First-principles data

According to vdW-DF-cx, intermetallic SrPdIn in C2/m has a formation energy of -0.65 eV per atom.
At the r2SCAN+D3(BJ) level, the titanium zirconium tin sulfide TiZrSnS6 in Cm shows a shortest Sn–neighbor distance in the first coordination shell of 2.526 Å and a largest Sn–ligand distance in the first coordination shell of 2.648 Å.
According to r²SCAN, MgCd2STe2 in Cm has a Debye temperature from elastic constants of 190.0 K.
At the r²SCAN level, Li2Al2SSe3 in C2 shows a lowest zone-centre optic mode frequency (negative when imaginary) of 87.63 cm-1.
At the GGA-PBEsol level, Ga2AlPSb2 in P3m1 shows an elastic tensor component C44 of 30.49 GPa, a ν_VRH of 0.259, an empirically predicted hardness HV of 5.284 GPa, a polycrystalline longitudinal elastic wave velocity vl of 4.757 km/s, an isotropic aggregate VS of 2.715 km/s and a Debye temperature from elastic constants of 304.4 K.
According to r²SCAN, intermetallic SrCaPd2Au8 in Imm2 has a formation energy of -0.51 eV per atom.
According to PET-OMat-S (machine-learned potential), the tantalum ruthenium vanadium nitride TaRuVN3 in P3 (remark: without LO-TO splitting) has a highest-frequency Γ mode without LO–TO splitting of 656 cm-1.
At the MS0 level, Ga2BP3 in Cmc2_1 (uniaxially strained by -1.5% along [010]) shows an average volume per atom of 16.7 Å³ per atom.
At the GGA-PBEsol level, GaAl3As2PSb in Cm shows a K0 of 69 GPa.
At the GGA-PBEsol level, intermetallic MgHfPtZn in F-43m ((001)-plane biaxial strain: -0.75%) shows a calculated energy gap of 0.00 eV.
According to LDA, intermetallic RhCu in P4/nmm has an average volume per atom of 12.2 Å³ per atom.
At the MACE-MPA-0 (machine-learned potential) level, the zirconium titanium selenide Zr3TiSe8 in Cm shows an average volume per atom of 23.4 Å³ per atom.
At the r²SCAN level, the lithium silver gold fluoride Li3Ag2AuF6 in C2/m shows a ρ of 6.364 g/cm^3, an average nearest-neighbour interatomic distance of 1.996 Å, a unit cell dimension a of 5.136 Å, a b lattice parameter of 8.909 Å, a cell parameter along the c axis of 6.464 Å and a lattice parameter β (conventional cell) of 105.0 deg.
At the PET-MAD-S 1.6+D3(BJ) (machine-learned potential) level, KMg4PAs2 in P4/mmm shows an elastic tensor component C44 of 5.92 GPa and a ν_VRH of 0.259.
At the r²SCAN level, intermetallic YLaNi4Ga2 in P-6m2 shows a 300 K lattice-scattering resistivity in the basal plane of 17.76 μΩ cm, a phonon contribution to the c-axis resistivity at 300 K of 39.19 μΩ cm, an electron-phonon coupling constant λ of 0.412 and an electron mean free path (EMFP) at 300 K of 5.478 nm.
At the mBEEF level, Zr3MoIr2 in Cmmm shows an average DOS within approximately ±0.2 eV of the Fermi level of 0.415 states/eV per atom.
At the GGA-PBEsol level, MgSiO3 post-perovskite in Cmcm (uniaxially strained by +2% along [010]) shows an average volume per atom of 8.3 Å³ per atom. Experimentally, unstrained MgSiO3 (Pbca) has a volume of 10.41 Å³/atom (diffraction).
According to HSE, the titanium hafnium niobium carbide TiHfNbC3 in Imm2 has an average volume per atom of 11.2 Å³ per atom.
At the TM level, Heusler MgNi2In in Fm-3m shows an average volume per atom of 14.1 Å³ per atom.
According to HSE, Zn4Sn2TeSe5 in C2/m has an average volume per atom of 22.4 Å³ per atom.
At the r2SCAN+SOC level, B2 LuZn in Pm-3m shows an average volume per atom of 20.6 Å³ per atom. In experiments on it, the volume is 21.27 Å³/atom (diffraction).
At the PET-OMAD-S (machine-learned potential) level, intermetallic TiNbPd4 in Pmmm shows a lowest zone-centre optic mode frequency (negative when imaginary) of 70.17 cm-1.
At the SevenNet-l3i5 (machine-learned potential) level, Ga4PAsSb2 in R3m shows a lowest zone-centre optic mode frequency (negative when imaginary) of 40.20 cm-1.
According to GGA-PBEsol, the copper aluminum selenide CuAl2Se4 in P-42m has an average volume per atom of 22.7 Å³ per atom.